Q: What does PET-OMat-S (machine-learned potential) give for AgCu$_{4}$NiIn$_{2}$ (space group Pm)?
A: The volume is 14.8 Å³/atom.

Task: estimate the PBEsol result for TiIr$_{2}$Ga (space group I4/mmm) (-2% [001] uniaxial strain).
Answer: volume 14.0 Å³/atom

Task: estimate the PET-OMAD-S (machine-learned potential) result for Rb2Cu2STe (space group Amm2).
Answer: volume 33.3 Å³/atom

Task: estimate the PBEsol result for IrB2 (space group Pmmn).
Answer: volume 9.4 Å³/atom

Task: estimate the CAM-B3LYP result for Cu$_{2}$ScInO$_{4}$ (space group R$\bar{3}$m).
Answer: volume 13.3 Å³/atom

Q: What does rMS-RPBEl give for Au$_{5}$In (space group P4/mmm)?
A: The volume is 18.0 Å³/atom.

Experiment gives B2O3 (P3121) a volume of 9.05 Å³/atom (diffraction).
Q: What does r²SCAN give for α-B2O3 (space group P3121)?
A: The volume is 9.1 Å³/atom.

As measured, unstrained NbPd3 (I4/mmm) has a volume of 15.01 Å³/atom (diffraction).
Task: estimate the PBEsol result for alpha-NbPd$_{3}$ (-1.5% equibiaxial strain in (110)).
Answer: volume 14.7 Å³/atom

Task: estimate the HSE06 result for Cd$_{2}$InVAs$_{4}$ (space group I$\bar{4}$) (+0.75% equibiaxial strain in (001)).
Answer: volume 26.5 Å³/atom

Task: estimate the PBEsol result for Hf3ZrO8 (space group I-42m).
Answer: volume 11.0 Å³/atom

Q: What does r²SCAN give for Ba$_{2}$GaSn$_{2}$ (space group Cmc2$_{1}$)?
A: The volume is 37.2 Å³/atom.

In experiments on ZrTe (Pnma) at ambient pressure, the volume is 24.20 Å³/atom (293 K, diffraction).
Task: estimate the LDA result for MnP-type zirconium monotelluride (space group Pnma) (at p = 3 GPa).
Answer: volume 22.9 Å³/atom

Q: What does r²SCAN give for MgZnIn4Se8 (space group R3m)?
A: The volume is 25.6 Å³/atom.

Q: What does PBEsol give for SrZnSSe (space group R3m)?
A: The volume is 22.2 Å³/atom.

Task: estimate the r2SCANh result for Pb3 S1 Se1 Te1 (space group #12) (under biaxial strain of -1.2% in the (100) plane).
Answer: volume 29.8 Å³/atom

Q: What does PET-OMat-S (machine-learned potential) give for C54 RuAl$_{2}$?
A: The volume is 14.1 Å³/atom.

Task: estimate the PET-OMat-S (machine-learned potential) result for PdNi$_{7}$Si$_{8}$ (space group Cm).
Answer: volume 12.5 Å³/atom

Q: What does MACE-MPA-0 (machine-learned potential) give for Sn4Zn2S3Se3 (space group C2/m) (at 4.5 GPa)?
A: The volume is 21.9 Å³/atom.

Q: What does PBEsol give for AgSn$_{2}$Sb (space group R$\bar{3}$m) (P2/m-type order, 50% pairs of dissimilar atoms)?
A: The volume is 25.3 Å³/atom.

As measured, Ta2O5 (Pmmm) at ambient pressure has a volume of 12.73 Å³/atom (diffraction).
Q: What does r²SCAN give for Ta2O5 (space group C2/m) (at 3 GPa)?
A: The volume is 13.3 Å³/atom.

Q: What does HSE06 give for Fe$_{5}$PtNi$_{2}$ (space group I4/mmm)?
A: The volume is 12.6 Å³/atom.

Task: estimate the PBEsol result for In$_{4}$NPAs$_{2}$ (space group P$\bar{4}$m2).
Answer: volume 23.8 Å³/atom

As measured, C14H20CuF12N2O2 (P2/c) has a volume of 10.31 Å³/atom (295 K, diffraction).
Task: estimate the r2SCAN+D3(BJ) result for C$_{14}$H$_{20}$CuF$_{12}$N$_{2}$O$_{2}$ (space group P2/c).
Answer: volume 9.5 Å³/atom

Q: What does PBEsol give for Sc$_{3}$AlN$_{4}$ (space group P2$_{1}$/m)?
A: The volume is 10.5 Å³/atom.